Calculated properties

crystal & space group & system & functional & ionization energy [eV] & measured \\
\hline
cadmium(II) telluride (CdTe) & Pnma & (110) face, d_slab = 7.9 Å & sX-LDA & 5.7 & CdTe (F-43m): ionisation energy 5.8 eV ((110) face) \\
YClBr2 & C2/m & sheet, 1 layer & r²SCAN+D3(BJ) & 8.0 & - \\